Calculated properties

According to r²SCAN+D3(BJ), In2Ga2SSe3 in Pm (-2% biaxial strain in the (001) plane) has a d_max from S to its first coordination shell of 2.545 Å and a strain along the (001) plane normal of 1.250 %.
According to PBEsol, B4P2AsSb in R3m has a calculated energy band gap of 0.23 eV.
At the r²SCAN level, TaNO in C2/m ((100)-plane biaxial strain: -2.4%) shows a total (electronic + ionic) dielectric constant of 30.7.
At the PBEsol level, Mo3Hf in P4/mmm shows an elastic modulus C13 of 144.7 GPa, an elastic modulus C33 of 384.8 GPa, an elastic modulus C44 of 68.59 GPa, a polarization-averaged intraband plasma energy of 7.705 eV, an in-plane Drude plasma frequency of 7.720 eV and an unscreened plasma frequency along c of 7.674 eV.
In the lab, unstrained TiSe (P63/mmc) shows a volume of 17.06 Å³/atom (diffraction). At the HSE06 level, NiAs-type titanium(II) selenide ((11-20)-plane biaxial strain: -2%) shows a volume of 16.4 Å³/atom.
In the lab, CaWO4 (I41/a) shows a formation enthalpy of -1645.2 kJ/mol, or -2.8418 eV/atom (single crystal, 298 K). At the HSE06 level, calcium wolframate (CaWO4) in P2/c shows a ΔH_f of -2.64 eV atom⁻¹.
According to rev-vdW-DF2, W2Rh in Fd-3m has a volume of 16.0 Å³/atom.
According to r²SCAN, Ba4GeP in P4/mmm (+5.4% shear strain between [110] and [001]) has a near-Fermi-level density of states (DOS, window half-width ≈ 0.2 eV) of 0.629 states/eV per atom, a total energy per atom referenced to zero strain of 2.653 meV/atom and a shear stress τ of 0.401 GPa.
When unstrained CaF2 (Fm-3m) is measured, the smallest direct gap is 12.1 eV (far-UV reflectance). According to HISS, alpha-calcium difluoride (uniaxially strained by -1% along [110]) has a calculated min. direct gap of 10.89 eV.
At the rVV10 level, Pt3SeS5 in R3 shows a ΔH_f of -0.45 eV atom⁻¹.
At the PBEsol level, V4Co4SiGe3 in P-43m shows an electron effective mass m* of 0.38 m0.
According to r²SCAN, lithium bisulfide (LiHS) in Ama2 (using the LiHSe cell parameters) has an average nearest-neighbour interatomic distance of 1.768 Å and an average first-shell bond length around the S site of 1.345 Å.
At the SevenNet-0 (machine-learned potential) level, NaBaAgSnSe4 in I-4 (remark: without LO-TO splitting) shows a top zone-centre optical mode of 196 cm-1.
At the PET-OMat-S (machine-learned potential) level, SrWS4 in I41/a (remark: without LO-TO splitting) shows a top zone-centre optical mode of 462 cm-1.
According to r²SCAN, Tl2CuAgTe4 in I-4 (using the AgCuIn2Te4 cell parameters) has an average nearest-neighbour interatomic distance of 2.653 Å and a mean bond length between the Tl site and its 4 nearest neighbours of 2.876 Å.
According to HSEsol, AlAuZr in P63/mmc (uniaxially strained by -1.5% along [11-20]) has a near-Fermi-level density of states (DOS, window half-width ≈ 0.2 eV) of 0.340 states/eV per atom, a total energy per atom referenced to zero strain of 2.718 meV/atom and a uniaxial stress σ (positive in tension) of -3.450 GPa.